Simulation summary

Task: estimate the r2SCAN meta-GGA result for the hafnium antimonide HfSb (Cmcm).
Answer: crystallographic density Dx 10.87 g/cm^3, formation energy ΔEcp relative to the most competing phases -95 meV/atom, cohesive energy of the solid 5.08 eV atom⁻¹ and density of states at the Fermi energy 0.57 per eV per atom

Q: What does DFT (PBEsol) give for Ta2AlC MAX phase?
A: The net magnetization is 0.0 Bohr magnetons per atom.

Task: estimate the r2SCAN+rVV10 result for a (01-1) slab of sodium hafnium telluride NaHf5Te10 (P-1).
Answer: E_surf 0.2 J/m2

Task: estimate the r2SCAN meta-GGA result for the point defect Va_{Ir}[0] in intermetallic Ac2Ir (Pnma).
Answer: ΔM_tot per vacancy 0.00 μ_B

Task: estimate the r2SCAN+rVV10 result for the potassium zinc arsenide K4ZnAs2 (R-3m).
Answer: shear elastic modulus 8 GPa and modulus of elasticity 21 GPa

Task: estimate the r2SCAN+U result for the zinc nickel oxide ZnNi2O4 (I4_1/a).
Answer: volume 10 Å3/atom

Task: estimate the HSE06 hybrid DFT result for the barium bismuth oxide BaBi2O6 (P-31m).
Answer: calculated Eg^dir 2.86 eV
Experimentally, it has a band gap of 2.6 eV (powder, 295 K, diffuse reflectance).

Task: estimate the the study of adsorption in HSE06 (starting from r2SCAN's structures) result for the (121) surface of Ti3IrN (Imma).
Answer: H adsorption energy (HSE06) -0.783 eV